{"compound": "intermetallic Ir3Cu4Al3", "space_group": "#10", "system": "(100)-oriented surface, t_film = 22.5 Å", "method": "HSE06 hybrid DFT", "calculated band gap [eV]": 0.00}
{"compound": "γ-iron disilicide", "system": "(110)-oriented surface, t_film = 3.8 Å", "measured": "FeSi2 (Cmce): work function 4.7 eV (film, ultraviolet photoelectron spectroscopy)", "method": "DFT-LDA", "remark": "doubtful", "work function [eV]": 4.76}
{"compound": "intermetallic TiAu2Al", "space_group": "#225", "system": "silver incorporated on the gold sublattice, substituted fraction x = 1/16", "method": "PET-OMat-S (machine-learned potential)", "substitution energy [eV]": 0.56}
{"compound": "ZrIrAlGa", "space_group": "Cmc21", "method": "TASK", "density of states within about 0.4 eV of the Fermi level [states/eV per atom]": 0.401}
{"compound": "Mg3HgZn2Te6", "space_group": "P3m1", "system": "Tl substituting for Hg, 1 in 4", "method": "r2SCAN meta-GGA", "substitution energy [eV]": 0.61}
{"compound": "ordered YIn0.5Al0.5N2", "space_group": "#6", "system": "lead incorporated on the aluminum sublattice, substituted fraction x = 1/4", "method": "r²SCAN+rVV10", "substitution energy [eV]": 3.45}
{"compound": "AlSb", "space_group": "F-43m", "measured": "shear modulus 31.1 GPa (zincblende, isotropic polycrystal average), Young's modulus 79.4 GPa (zincblende, isotropic polycrystal average), C11 89.4 GPa (ZnS type, single crystal, adiabatic), C12 44.27 GPa (single crystal, 300 K), C44 41.55 GPa (sphalerite, 300 K, ultrasonic wave propagation), Poisson's ratio 0.33 (zincblende)", "method": "PET-MAD-S 1.6 (machine-learned potential)", "shear modulus (Hill average) [GPa]": 26.04, "Young's modulus (Hill average) [GPa]": 66.69, "elastic constant C11 [GPa]": 73.33, "elastic constant C12 [GPa]": 39.38, "elastic constant C44 [GPa]": 34.68, "Poisson's ratio (Hill average)": 0.281}
{"compound": "MgZnBi", "system": "Pb substituting for Bi in a sheet, 1 in 8", "method": "GGA-PBEsol", "remark": "doubtful", "work function [eV]": 3.94}